{"formula": "PbHfO3", "sg": "R3c", "xc": "WC", "cell volume per atom [Å3/atom]": 13.9, "experimental value": "PbHfO3 (Pbam): volume 14.10 Å³/atom (100 K, diffraction)"}
{"formula": "Hf3In2", "sg": "R-3m", "xc": "DFT (PBEsol)", "cell volume per atom [Å3/atom]": 21.1}
{"formula": "La2Cr2CSi2", "sg": "I4/mmm", "case": "at 6 GPa", "xc": "r2SCAN meta-GGA", "cell volume per atom [Å3/atom]": 17.1}
{"formula": "CoNi2Se4", "sg": "C2/m", "case": "+0.5% (010) biaxial strain", "xc": "DFT (PBEsol)", "cell volume per atom [Å3/atom]": 15.7}
{"formula": "USb2", "sg": "Pa-3", "xc": "PET-OMat-S (machine-learned potential)", "cell volume per atom [Å3/atom]": 34.3, "experimental value": "USb2 (P4/nmm): volume 26.59 Å³/atom (diffraction)"}
{"formula": "Cu3Au-type Mn3Ge", "case": "+1.6% (111) biaxial strain", "xc": "r2SCAN meta-GGA", "cell volume per atom [Å3/atom]": 13.9}
{"formula": "Ta6W5Nb", "sg": "Immm", "case": "-0.5% (001) biaxial strain", "xc": "HISS", "cell volume per atom [Å3/atom]": 16.8}
{"formula": "W3ZrS6Te2", "sg": "Imm2", "case": "ε_[001] = +1%, uniaxial", "xc": "HSE06+D3(BJ)", "cell volume per atom [Å3/atom]": 19.5}
{"formula": "BaBiO3", "sg": "Pm-3m", "case": "at p = 8 GPa", "xc": "PET-OMat-S (machine-learned potential)", "cell volume per atom [Å3/atom]": 16.3, "experimental value": "BaBiO3 (C2/m) at ambient pressure: volume 16.51 Å³/atom (diffraction)"}
{"formula": "SrHfPb2O6", "sg": "P4mm", "xc": "SevenNet-l3i5 (machine-learned potential)", "cell volume per atom [Å3/atom]": 15.5}
{"formula": "HfPd2In", "sg": "P4/mmm", "xc": "r2SCAN+SOC", "cell volume per atom [Å3/atom]": 18.1}
{"formula": "NbMo", "sg": "Cmmm", "xc": "MACE-MPA-0 (machine-learned potential)", "cell volume per atom [Å3/atom]": 16.8}
{"formula": "B2 RuGa", "sg": "Pm-3m", "case": "-0.75% (001) biaxial strain", "xc": "optB88-vdW", "cell volume per atom [Å3/atom]": 14.0, "experimental value": "unstrained RuGa (Pm-3m): volume 13.64 Å³/atom (diffraction)"}
{"formula": "Co4N", "sg": "Pm-3m", "case": "+2.25% biaxial strain in the (001) plane", "xc": "SevenNet-l3i5 (machine-learned potential)", "cell volume per atom [Å3/atom]": 10.5}
{"formula": "Ga5AgSeS7", "sg": "R3m", "xc": "DFT (PBEsol)", "cell volume per atom [Å3/atom]": 19.3}
{"formula": "Pt3ZrTeSe7", "sg": "P3m1", "case": "at p = 2 GPa", "xc": "rev-vdW-DF2", "cell volume per atom [Å3/atom]": 21.6}